Simulation summary

Crystal, Symmetry, Case, Theory, Remark, Mean atomic volume [Å3/atom], measured
hexagonal InTbAs, P-6m2, -, MACE-MPA-0 (machine-learned potential), -, 24.2, -
CuPt-ordered In0.5Ga0.5As, -, +2% biaxial strain in the (0001) plane, MACE-MPA-0 (machine-learned potential), -, 27.6, -
VMoN2, P-6m2, +0.5% uniaxial strain along [11-20], PBE, -, 9.5, -
orthorhombic ordered Hf0.5Ti0.5Ge, Pmmn, -, MACE-MPA-0 (machine-learned potential), doubtful, 17.5, -
beta-Ge3N4, P63/m, -, PBE, -, 12.7, -
monoclinic W3Ta2CN4, Cm, -, PBEsol, -, 10.3, -
cubic SiO2, Fd-3m, -, PBE, doubtful, 17.3, volume 15.04 Å³/atom (diffraction)
PrCoPd, Cmcm, -, PBE, -, 20.6, -
tetragonal Al2YScO6, I-42m, -, LDA, -, 9.4, -
orthorhombic ordered Ge0.625Si0.375, Pmm2, +1.5% uniaxial strain along [100], MACE-MPA-0 (machine-learned potential), -, 22.2, -
V3Mn3Sn2, Pm, +1% uniaxial strain along [010], MACE-MPA-0 (machine-learned potential), -, 15.0, -
rhombohedral BiLiO3, R-3, -, r2SCAN+D4, -, 12.2, -